With r2SCAN, we obtain for MgCo2In [Fm-3m] a formation enthalpy of 0.20 eV per atom. Calculations on trimagnesium diphosphide (Mg3P2) [P-3m1] with HSE06 yield a calculated direct band gap of 2.644 eV. Experimentally, Mg3P2 (Ia-3) has a band gap of 1.6 eV (approximate value). With HSE06, we obtain for MgYNiCu [F-43m] (remark: doubtful: it includes the strain energy of another functional's geometry) a formation enthalpy of -0.21 eV per atom. Calculations on TiRh2Al3 [P4/mmm] (+1.5% biaxial strain in the (001) plane) with HISS yield a calculated energy band gap of 0.00 eV. Calculations on MnFe2Ni [I4/mmm] ((001) in-plane biaxial strain of -1%) with r2SCAN (remark: doubtful: it relaxed to a cell whose proportions differ from the given one's by over 8%) yield a minimum optical phonon frequency ω_min at the Γ point (imaginary modes negative) of 173.5 cm⁻¹. Calculations on ordered WSnS0.5Se3.5 [P3m1] with LDA yield an electronic density of states near the Fermi level (within about 0.4 eV) of 0.213 states/eV per atom. Calculations on Mg4RhAg [P4/mmm] with r2SCAN yield an electronic density of states near the Fermi level (within about 0.2 eV) of 0.267 states/eV per atom, a direction-averaged ω_p of 5.904 eV, an ab-plane unscreened plasma frequency of 6.161 eV, a c-axis Drude plasma frequency of 5.351 eV, a directionally averaged resistivity–mean free path product of 14.17 10⁻¹⁶ Ω m² and an in-plane ρλ product of 13.09 10⁻¹⁶ Ω m². With r2SCAN, we obtain for Ti3MoGa2 [P4/mmm] a mean atomic volume of 15.7 Å³ per atom. Calculations on tin monocarbide (SnC) [P3m1] ((0001) in-plane biaxial strain of +1.6%) with r2SCAN (remark: doubtful) yield an ε(0) of 13.7. With PBEsol, we obtain for Ca4N2HBr [R-3m] (remark: without LO-TO splitting) a top zone-centre optical mode of 795 cm⁻¹. With WC, we obtain for ilmenite magnesium metatitanate a mean atomic volume of 10.2 Å³ per atom. In experiments on MgTiO3 (R-3), the volume is 10.25 Å³/atom (diffraction). With MACE-MPA-0 (machine-learned potential), we obtain for MoFe2Si [I4/mmm] a mean atomic volume of 11.8 Å³ per atom.